Computed values

Calculations on wurtzite InAs (space group P6₃mc, #186) with hybrid DFT (HSE06) yield a calculated band gap of 0.40 eV. Experiment gives InAs (wurtzite, P63mc) a band gap of 0.44 eV (nanostructure, 300 K, polarized photocurrent spectroscopy).
Calculations on Ag₂LiScCl₆ (silver lithium scandium chloride) (space group Fm3̄m, #225) (at p = 4.5 GPa) with TASK yield a calculated band gap of 3.63 eV.
Calculations on YInN₂ (yttrium indium nitride) (space group C2/m, #12) (uniaxial strain ∥ [100]: +2%) with HSE06@PBE yield a calculated band gap of 1.33 eV.
Calculations on Al₃AsSb₂ (space group P4̄m2, #115) (uniaxial strain ∥ [001]: +1.5%) with AM05 yield a calculated band gap of 0.77 eV.
With HSE06@PBE, we obtain for PbHfO₂S (space group P4/mmm, #123) (at p = 5 GPa) a calculated band gap of 1.91 eV.
With DFT-PBEsol, we obtain for ordered FeGe₀.₂₅Si₀.₇₅ (space group R3, #146) (-2% (0001) biaxial strain) (remark: doubtful: the gap is so narrow that the bands may be crossed or inverted) a calculated band gap of 0.02 eV.
With DFT-PBEsol, we obtain for TaMoN (space group P4/nmm) (-0.75% biaxial strain in the (110) plane) a calculated band gap of 0.00 eV.
With DFT-PBEsol, we obtain for CoNiAl2 (space group P4/mmm) (+4.5% shear strain between [100] and [001]) a calculated band gap of 0.00 eV.
With HSE06@PBE, we obtain for 8H-SiC (uniaxial strain ∥ [11̄00]: +0.5%) a calculated band gap of 2.66 eV. When unstrained SiC (8-layer polytype, P63mc) is measured, the band gap is 2.8 eV (optical).
With DFT (LDA), we obtain for intermetallic MnCd (space group Pm3̄m, #221) a calculated band gap of 0.00 eV.
With DFT (LDA), we obtain for intermetallic TiV (space group R3̄m, #166) a calculated band gap of 0.00 eV.
Calculations on intermetallic RhCo₂ (space group P3̄m1, #164) with DFT (LDA) yield a calculated band gap of 0.00 eV.
Calculations on Mg2SnSiN4 (space group I-4) (-1.5% biaxial strain in the (100) plane) with DFT-PBEsol yield a calculated band gap of 2.15 eV.
With r2SCAN0, we obtain for pyrochlore-type La₂Zr₂O₇ a calculated band gap of 6.71 eV.
With rev-vdW-DF2, we obtain for MgGeTe3 (space group Pm) (+1.2% biaxial strain in the (001) plane) a calculated band gap of 0.27 eV.
Calculations on LiScS2 (space group P3m1) with DFT (LDA) yield a calculated band gap of 0.66 eV.
Calculations on Ti₄Co₇Ge₆ (titanium cobalt germanide) (space group Im3̄m, #229) (at p = 8 GPa) with DFT-PBEsol yield a calculated band gap of 0.00 eV.
With HSE06@PBE, we obtain for LuGaAl₂O₆ (lutetium gallium aluminum oxide) (space group R3, #146) (+1.2% (101̄0) biaxial strain) a calculated band gap of 5.40 eV.
Calculations on RbMgScN₂ (rubidium magnesium scandium nitride) (space group P4̄m2, #115) with B3LYP yield a calculated band gap of 2.64 eV.
Calculations on 2H-CuInO₂ (space group P6₃/mmc, #194) with hybrid DFT (HSE06) yield a calculated band gap of 1.51 eV.
With HSE06@PBE, we obtain for PbZnSnSe₄ (lead zinc tin selenide) (space group I4̄, #82) a calculated band gap of 1.15 eV.
Calculations on PbZrO₃ (lead zirconium oxide) (space group P4mm, #99) with DFT-PBEsol yield a calculated band gap of 2.13 eV.
Calculations on corundum-type In2O3 (space group R-3c) with HSE06@PBE yield a calculated band gap of 2.44 eV. In the lab, it shows an optical gap of 3.7 eV (corundum (α)).
With HSE06@PBE, we obtain for a free-standing 2D crystal of InTeI (uniaxial strain εxx = +3%, x ∥ shortest lattice vector) a calculated band gap of 2.59 eV.
Calculations on ordered Mg₀.₁₂₅Cd₀.₃₇₅Zn₀.₅O (space group Pm, #6) with B3LYP yield a calculated band gap of 2.21 eV.
With HSE06@PBE, we obtain for Li2Pb2Mg2O5 (space group P-3m1) (on the lattice of Li2Ba2Mg2O5) a calculated band gap of 1.54 eV.
Calculations on CdB₂HfO₆ (space group R3̄, #148) with DFT-PBEsol yield a calculated band gap of 3.92 eV.
With DFT-PBE, we obtain for ordered Sc₀.₅In₀.₂₅Al₀.₂₅N (space group Pmmm, #47) (at p = 20 GPa) a calculated band gap of 0.75 eV.
With DFT-PBE, we obtain for Au₂O₃ (gold oxide) (space group Fdd2, #43) a calculated band gap of 0.93 eV.
With hybrid DFT (HSE06), we obtain for a free-standing 2D crystal of AsSbSeTe₂ (biaxial in-plane strain ε = +6%) a calculated band gap of 0.46 eV.
With GW (G0W0 from PBE), we obtain for RbF (rubidium fluoride) (space group F4̄3m, #216) a calculated band gap of 8.01 eV. Experiment gives RbF (Fm-3m) a band gap of 10.4 eV.
With r2SCAN+rVV10, we obtain for In₂GaAsSb₂ (space group P3m1, #156) a calculated band gap of 0.00 eV.